Computed values

Task: estimate the r²SCAN+rVV10 result for ZnGa2Se4 [P21/m].
Answer: calculated minimum direct energy gap 1.31 eV
Experimentally, ZnGa2Se4 (defective stannite, I-42m) has a band gap of 2.32 eV (single crystal, 298 K, optical absorption).

Q: What does HSE06 give for the lithium indium fluoride LiInF$_{4}$ [Pbcn, No. 60]?
A: The calculated minimum direct energy gap is 6.69 eV.